Calculations on Co3RuSi8 in Pm-3m, cubic with MACE-MPA-0 (machine-learned potential) yield a formation energy per atom of -0.43 eV/atom.
With DFT (PBEsol), we obtain for a neutral vacant selenium site (site 1 of 2) in Mo2SSe2Te in P3m1, trigonal (relative to the pure elements, supercell of 24 atoms) (remark: doubtful: it includes the strain energy of another functional's geometry) an energy of formation of 3.13 eV.
With PBE+D3(BJ), we obtain for a sheet of BiInSe3 in R3m (1 layer) a cleaving energy of 0.39 J m⁻².
With vdW-DF-cx, we obtain for Fe2CuNi in P4/mmm, tetragonal an electronic density of states near the Fermi level (within about 0.2 eV) of 0.805 states/eV per atom, a Fermi velocity averaged over the Fermi surface of 3.540 10⁵ m/s, a near-EF spin polarization of -55.32 % and a maximum site-projected spin moment of 2.623 μ_B.
Calculations on ZrSe2 in Pca21 with DFT (PBEsol) yield a unit-cell edge length a of 6.665 Å, a cell length b of 6.326 Å and a c of 6.370 Å.
With DFT (PBEsol), we obtain for neutral antisite indium on the gallium sublattice (site 2 of 2) in InGa5As6 in P31m, trigonal (36-atom host supercell) a mean outward relaxation of the nearest neighbours around the defect of 0.133 Å and a max. displacement of host atoms of 0.145 Å.
Calculations on beta-SiC with PBE+D3(BJ) yield a calculated largest eigenvalue gap in the neighborhood of the Fermi level of 1.358 eV and a calculated energy separation between the highest filled and lowest empty states of 1.358 eV. Measurements on it find a band gap of 2.36 eV (3C, approximate).
With DFT-LDA, we obtain for neutral antisite selenium on the tellurium sublattice (6-fold site) in PbGe2SeTe2 in P3m1, trigonal (24-atom host supercell) a calculated largest eigenvalue gap in the neighborhood of the Fermi level of 0.527 eV and a calculated energy separation between the highest filled and lowest empty states of 0.527 eV.
Calculations on a (110) slab of LiAg2Cd (thickness ~9 Å, Pb replacing the outermost Cd atoms) with DFT (PBEsol) yield a mean nearest-neighbour (NN) spacing of 2.762 Å, a separation of the outermost nuclei along the surface normal of 7.870 Å and a shortest interatomic distance between a substituted site and the remainder of the film of 2.970 Å.
Calculations on Si8GeC5Sn2 in Cm with DFT (PBE) yield an average distance from Ge to its 4 nearest neighbors of 2.264 Å and an average distance from C to its 4 nearest neighbors of 2.036 Å.
Calculations on LaYAg2W4O16 in C2, monoclinic with vdW-DF-cx (remark: doubtful) yield an orientationally averaged effective hole mass (harmonic average) of 2.581 m_0.
Calculations on a (001) slab of WSi2 (thickness ~12 Å, As replacing the outermost Si atoms) with DFT (PBE) yield an electronic density of states near the Fermi level (within about 0.2 eV) of 0.675 states/eV per atom.
With r2SCAN meta-GGA, we obtain for Mo an electronic density of states near the Fermi level (within about 0.2 eV) of 0.562 states/eV per atom and a Fermi velocity averaged over the Fermi surface of 8.408 10⁵ m/s.
Calculations on Cd4TeS3 in P-43m with DFT-LDA yield an energy relative to the composition-weighted average of CdS and CdTe in their F-43m forms of 30.85 meV per atom.
With PET-OMAD-S (machine-learned potential), we obtain for SrAg2Au3 in Cmmm a bulk modulus K of 92 GPa.
With rigid-ion Morse (force field), we obtain for the (001) surface plane of cassiterite (SnO2) (6.4 Å thick film) a surface energy σ of 2.42 J m⁻².
With DFT (PBEsol), we obtain for a neutral Mg-on-Cd antisite in a sheet of MgCdI4 (36-atom cell) an ionization potential (IP) of 6.31 eV.
With LAK, we obtain for In3Ga2AlN6 in P3m1, trigonal a calculated largest eigenvalue gap in the neighborhood of the Fermi level of 0.958 eV and a calculated energy separation between the highest filled and lowest empty states of 0.958 eV.
Calculations on Mg2SiGeO6 in Cm, monoclinic with DFT (PBE) yield an orientationally averaged effective hole mass (harmonic average) of 3.024 m_0 and an energy relative to the composition-weighted average of MgGeO3 and MgSiO3 in their C2/m forms of 13.46 meV per atom.
Calculations on the (11-20) surface plane of Mg2Sn2As3 in R3m, rhombohedral (10.1 Å thick film) with SevenNet-l3i5 (machine-learned potential) yield a surface energy σ of 0.30 J m⁻².
With SevenNet-0 (machine-learned potential), we obtain for FeNi3ZnAl3 in P4mm, tetragonal a bulk modulus K of 174 GPa.
Calculations on BaZrAl4Si3Ge in Pm, monoclinic with RPBE (remark: doubtful: the k-mesh, or the interpolation on it, may be too coarse) yield an electronic density of states near the Fermi level (within about 0.4 eV) of 0.367 states/eV per atom.
Calculations on a (110) slab of AlAs (thickness ~14 Å, N replacing the outermost As atoms) with DFT (PBEsol) yield a mean nearest-neighbour (NN) spacing of 2.236 Å, a separation of the outermost nuclei along the surface normal of 10.65 Å and a shortest interatomic distance between a substituted site and the remainder of the film of 1.859 Å.
Calculations on Sb4Se3SI4 in Pm with HSE06@PBE yield a calculated bandgap of 1.92 eV.
With r2SCAN meta-GGA, we obtain for the (001) surface plane of W2Ag in Fmmm, orthorhombic (6.9 Å thick film) an electron work function of 5.68 eV.
With DFT (PBE), we obtain for Pb2HfTiO6 in I4mm, tetragonal a D_calc of 8.936 g/cc, a mean nearest-neighbour (NN) spacing of 2.068 Å, a unit-cell edge length a of 5.709 Å, a c of 8.401 Å, a ⟨dNN⟩ for Ti of 1.834 Å and a ⟨dNN⟩ for Hf of 1.948 Å.
Calculations on neutral hydrogen in an interstitial position in face-centered cubic Zr (27-atom host supercell) with DFT (PBE) yield an electronic density of states near the Fermi level (within about 0.4 eV) of 1.346 states/eV per atom.
Calculations on a neutral vacant bismuth site (site 2 of 5) in Bi5SbTe6 in P3m1, trigonal (relative to the pure elements, supercell of 36 atoms) with PET-OMat-S+D3(BJ) (machine-learned potential) yield an energy of formation of 1.34 eV.
Calculations on the (100) surface of CrCS in Pmn21 (5.8 Å film) with DFT-LDA (remark: doubtful: the cells may differ in a second way, such as a distortion that only some of them made, so their differences needn't come from the stated change) yield a surface energy σ of 0.95 J m⁻².
Calculations on SnPb5O8 in P4_22_12, tetragonal with DFT (PBE) yield an electron band mass of 0.34 m_0.
Calculations on the (001) surface plane of B1 PbSe (15.5 Å thick film) with HSE06@PBE yield an ionization potential (IP) of 4.80 eV.
Calculations on NiAs-type CrTe in P63/mmc with DFT (PBEsol) yield an atomic volume of 21.3 Å³/atom. Experimentally, it has a volume of 21.31 Å³/atom (diffraction).